Simulation summary

* ZrHfPb2O6 (P4/mmm), at 16 GPa: DFT-PBE calculated minimum direct band gap 2.481 eV
* bcc indium metal: DFT-r2SCAN V/N 26.6 Å³/atom [lab value: In (I4/mmm): volume 25.49 Å³/atom (diffraction)]
* Mo2CsN6 (Fd-3m), at 7.5 GPa: DFT-PBE lattice parameter a 10.41 Å, D_calc 4.809 g cm⁻³, mean nearest-neighbour (NN) spacing 2.093 Å, mean distance between the molybdenum site and the 6 closest atoms 1.946 Å
* Ta3SnS6 (P63/mcm), -1% biaxial strain in the (11-20) plane: SevenNet-0 (machine-learned potential) V/N 21.4 Å³/atom
* AIS (Aem2): SevenNet-l3i5 (machine-learned potential) V/N 25.5 Å³/atom [lab value: AgInS2 (R-3m): volume 19.76 Å³/atom (diffraction)]
* Ta2O5 (Cmmm), -1% uniaxial strain along [010]: PET-OMAD-S (machine-learned potential) (remark: without LO-TO splitting) highest Γ-point phonon frequency 843 cm^-1
* reidite (zirconium orthosilicate) (I4_1/a), +1% biaxial strain in the (100) plane: WC calculated VBM–CBM gap 4.16 eV [lab value: unstrained ZrSiO4 (phase not stated): band gap 6.5 eV]
* Cs2Pb2Br3I3 (Pmmm): DFT-r2SCAN reciprocal of the direction-averaged inverse hole effective mass 0.160 mₑ
* perovskite-type YRh3B (Pm-3m): PET-OMat-S (machine-learned potential) V/N 14.8 Å³/atom [lab value: volume 14.44 Å³/atom (diffraction)]
* VTiO4 (P-42_1m), +0.5% biaxial strain in the (001) plane: DFT-PBEsol lattice strain perpendicular to the (001) planes -0.350 %
* Ta3WO8 (Pmmm), -1.6% uniaxial strain along [100]: LAK density of states N(E) averaged over approximately EF ± 0.4 eV 0.359 states/eV per atom
* Ga3InP3Sb (Pmm2): PBEsol+D3(BJ) (remark: doubtful: it includes the strain energy of another functional's geometry) formation energy per atom -0.18 eV/atom
* GeSi5N8 (Pm): PET-OMat-S+D3(BJ) (machine-learned potential) V/N 10.8 Å³/atom
* CaGeS2 (R-3m): DFT-PBEsol (remark: without LO-TO splitting) highest Γ-point phonon frequency 259 cm^-1
* BiCd4YO4 (P4/mmm): DFT-r2SCAN stiffness matrix element C44 30.84 GPa, Voigt-Reuss-Hill Poisson ratio ν_VRH 0.346, longitudinal acoustic velocity (polycrystalline average) 4.033 km s⁻¹, vt (polycrystal) 1.957 km s⁻¹, elastic Debye temperature θD 248.2 K
* SnSi7 (Pm), +0.5% biaxial strain in the (001) plane: GFN1-xTB (tight binding) V/N 23.1 Å³/atom
* Mn2CaSrO6 (Fm-3m), on the lattice of SrCaTi2O6: DFT-PBEsol total magnetic moment per atom 0.60 Bohr magnetons per atom
* AlCuAgPt (Pmmm): SevenNet-l3i5 (machine-learned potential) softest optical mode frequency at q = 0 (negative if unstable) 79.92 cm^-1
* WSSe, sheet: DFT-HSE06 calculated VBM–CBM gap 2.35 eV
* cubic barium tin oxide, -0.5% uniaxial strain along [001]: revPBE (remark: doubtful) reciprocal of the direction-averaged inverse hole effective mass 1.038 mₑ
* tetragonal BaTiO3 (P4mm), +1% uniaxial strain along [001]: DFT-PBE (remark: doubtful) reciprocal of the direction-averaged inverse hole effective mass 1.294 mₑ
* MoW (Cmmm), -1.2% biaxial strain in the (001) plane: LAK (remark: doubtful) energy difference ΔE with respect to the unstrained lattice 7.016 meV/atom
* Al2AgCo (P4/mmm), -1% uniaxial strain along [001]: DFT-PBEsol (remark: without LO-TO splitting) highest Γ-point phonon frequency 358 cm^-1
* YSc2AlN4 (I4/mmm), +1% uniaxial strain along [100]: LAK reciprocal of the direction-averaged inverse hole effective mass 0.413 mₑ